First-principles data

Task: estimate the hybrid DFT (HSE06) result for CsCdBiCl₆ (space group P312, trigonal) (lattice parameters set to TlCdBiCl₆ values).
Answer: calculated E_gap 4.99 eV

Task: estimate the HSEsol+SOC result for Sc₅Ni₃ (space group P4/mmm, tetragonal).
Answer: D(E) averaged from about 0.2 eV below to about 0.2 eV above E_F 0.636 states/eV per atom

Q: What does HSE12s give for anti-ThCr2Si2-type La₂BiO₂?
A: The D(E) averaged from about 0.2 eV below to about 0.2 eV above E_F is 0.129 states/eV per atom.

Q: What does DFT (r2SCAN) give for Ni4AgIn (space group Cmmm) (remark: without LO-TO splitting)?
A: The top zone-centre optical mode is 240 cm-1.

Task: estimate the AM05 result for RbKSe (space group P4/nmm, tetragonal).
Answer: ΔE_f -1.18 eV per atom

As measured, Ca2BN2Cl (Pnma) has a band gap of 3.99 eV (powder, diffuse reflectance).
Q: What does PBEsol+D3(BJ) give for Ca2BN2Cl (space group R-3m)?
A: The calculated E_g^dir is 3.279 eV.

Task: estimate the rev-vdW-DF2 result for TiTaZn₄ (space group P4/mmm, tetragonal).
Answer: D(E) averaged from about 0.2 eV below to about 0.2 eV above E_F 0.482 states/eV per atom

Q: What does optB86b-vdW give for SrMg₂Se₃ (space group Immm, orthorhombic)?
A: The ΔE_f is -1.52 eV per atom.

Q: What does DFT (r2SCAN) give for delafossite YCuO₂ (space group R3̄m, rhombohedral)?
A: The highest phonon frequency at q = 0 for the cell used in the calculation is 679.5 cm-1.

In the lab, BeTe (F-43m) shows a highest zone-centre phonon of 461 cm⁻¹ (film, Raman scattering).
Q: What does PET-OMat-S (machine-learned potential) give for wurtzite BeTe (remark: without LO-TO splitting)?
A: The top zone-centre optical mode is 501 cm-1.

Q: What does DFT (r2SCAN) give for Al₅P₂As₂Sb (space group R3m, rhombohedral) (remark: without LO-TO splitting)?
A: The top zone-centre optical mode is 454 cm-1.

Q: What does DFT (PBEsol) give for Mg₂C (space group Fm3̄m, cubic) (+0.75% (110) biaxial strain)?
A: The mean atomic volume is 13.5 Å³/atom.